Simulation summary

crystal; space group; case; functional; remark; result; experiment
Nb4AgPd; #65; -; MACE-MPA-0 (machine-learned potential); -; "highest phonon frequency at q = 0 for the cell used in the calculation 194.1 cm^-1; mixing energy relative to Nb2Pd and Nb2Ag in the Fmmm structure 11.47 meV atom⁻¹"; -
LaCoCu2; #160; -; r2SCAN+rVV10; -; cell volume per atom 18 Å³/atom; -
HfAu2; #191; lattice fixed to that of HfCu2; HISS; -; lowest optical phonon frequency at Γ (imaginary shown as negative) 18.94 cm^-1; -
MgZnCd3Te5; #1; -; GGA-PBEsol; doubtful; "orientationally averaged electronic relative permittivity εr,∞ 8.089; long-wavelength refractive index n∞ averaged over polarisation directions 2.844"; -
rock-salt BaO; Fm-3m; -; GW (G0W0@PBEsol); -; calculated band gap 3.2 eV; band gap = 3.95 eV
TaRhNiLi; I-4m2; on the lattice of TaRhNiCu; GGA-PBEsol; -; "DOS within ~0.2 eV of EF 0.550 states/eV per atom; avg. Fermi velocity vF 4.224 10⁵ m/s; largest local magnetic moment (spin contribution) 0.000 μ_B"; -
Ba2Au; #164; -; GGA-PBEsol; -; lowest optical phonon frequency at Γ (imaginary shown as negative) 61.80 cm^-1; -
Cs2MoF5; P4/mmm; -; r²SCAN; not the ground state; electron band mass 0.76 mₑ; -